DFT results

1. cobalt titanium trioxide (CoTiO3) (space group No. 148): r2SCAN meta-GGA a 5.052 Å, lattice constant c 13.833 Å [expt.: a = 5.065, c = 13.92 Å (ilmenite)]
2. Sc3CrO6 (space group No. 148): r2SCAN+D4 (remark: the highest polar mode's) zone-center TO phonon frequency 639 1/cm
3. iseite (Mn2Mo3O8): vdW-DF-cx magnetic moment per atom 0.00 Bohr magnetons per atom
4. Cd4P2I3 (space group No. 61): AM05 V/N 28.8 Å³/atom [expt.: volume 28.83 Å³/atom (diffraction)]